{"formula": "spinel cadmium thiochromite", "xc": "GGA-PBEsol", "unit-cell edge length a [angstrom]": 10.153, "measured": "a = 10.21 Å (spinel)"}
{"formula": "gurimite (barium orthovanadate)", "xc": "GGA-PBEsol", "unit-cell edge length a [angstrom]": 5.735, "unit cell dimension c [angstrom]": 21.163, "measured": "a = 5.785, c = 21.317 Å (powder X-ray diffraction)"}
{"formula": "In2Li2Se6Si", "sg": "Cc", "xc": "HSE", "unit-cell edge length a [angstrom]": 12.763, "unit-cell parameter b [angstrom]": 7.477, "unit cell dimension c [angstrom]": 12.709, "β [deg]": 109.72, "measured": "a = 12.621, b = 7.379, c = 12.58 Å (single crystal, 296 K, single-crystal diffraction, on the paper's own axes)"}
{"formula": "Ag3CuS2", "sg": "I41/amd", "xc": "GGA-PBE", "unit-cell edge length a [angstrom]": 8.909, "unit cell dimension c [angstrom]": 11.647, "measured": "a = 8.671, c = 11.757 Å (jalpaite, 298 K)"}
{"formula": "spinel cadmium dichromium tetraoxide", "xc": "DFT-LDA", "unit-cell edge length a [angstrom]": 8.455, "measured": "a = 8.584 Å (spinel)"}
{"formula": "YAG (Y3Al5O12)", "sg": "Ia-3d", "xc": "rVV10", "unit-cell edge length a [angstrom]": 12.141, "measured": "a = 12.01 Å (garnet, 298 K)"}
{"formula": "InNbO4", "sg": "P2/c", "xc": "LAK", "unit-cell edge length a [angstrom]": 4.901, "unit-cell parameter b [angstrom]": 5.844, "unit cell dimension c [angstrom]": 5.185, "β [deg]": 90.96, "measured": "a = 4.843, b = 5.771, c = 5.149 Å (powder X-ray diffraction at ambient conditions, on the paper's own axes)"}
{"formula": "HoN", "sg": "Fm-3m", "xc": "HSE", "unit-cell edge length a [angstrom]": 4.849, "measured": "a = 4.874 Å (diffraction)"}
{"formula": "GdPd", "sg": "Cmcm", "xc": "GGA-PBEsol", "unit-cell edge length a [angstrom]": 3.718, "unit-cell parameter b [angstrom]": 10.520, "unit cell dimension c [angstrom]": 4.508, "measured": "a = 3.736, b = 10.55, c = 4.548 Å (diffraction, on the paper's own axes)"}
{"formula": "AlRe2", "sg": "I4/mmm", "xc": "DFT-LDA", "unit-cell edge length a [angstrom]": 2.954, "unit cell dimension c [angstrom]": 9.517, "measured": "a = 2.98, c = 9.58 Å (powder)"}
{"formula": "antifluorite Na2Se", "sg": "Fm-3m", "xc": "HSEsol", "unit-cell edge length a [angstrom]": 6.750, "measured": "a = 6.809 Å (antifluorite)"}
{"formula": "indium monoiodide", "sg": "Cmcm", "xc": "GGA-PBE", "unit-cell edge length a [angstrom]": 4.872, "unit-cell parameter b [angstrom]": 13.048, "unit cell dimension c [angstrom]": 4.930, "measured": "a = 4.763, b = 12.781, c = 4.909 Å (diffraction, on the paper's own axes)"}
{"formula": "α-CoI2", "sg": "P-3m1", "xc": "AM05", "remark": "it relaxed far from the starting structure", "unit-cell edge length a [angstrom]": 3.794, "unit cell dimension c [angstrom]": 11.248, "measured": "a = 3.96 Å"}
{"formula": "scheelite-type sodium metaperiodate", "xc": "r2SCAN+D4", "unit-cell edge length a [angstrom]": 5.283, "unit cell dimension c [angstrom]": 11.745, "measured": "a = 5.337, c = 11.947 Å (scheelite type, single crystal, X-ray diffraction)"}
{"formula": "Ba3P3O10Cl", "sg": "Pca21", "xc": "HSE", "unit-cell edge length a [angstrom]": 14.341, "unit-cell parameter b [angstrom]": 5.623, "measured": "a = 14.277, b = 5.597, c = 14.159 Å (293 K, diffraction, on the paper's own axes)"}
{"formula": "rynersonite (calcium metatantalate)", "xc": "HSEsol", "unit-cell edge length a [angstrom]": 11.014, "unit-cell parameter b [angstrom]": 7.455, "unit cell dimension c [angstrom]": 5.324, "measured": "a = 11.068, b = 7.505, c = 5.378 Å (diffraction, on the paper's own axes)"}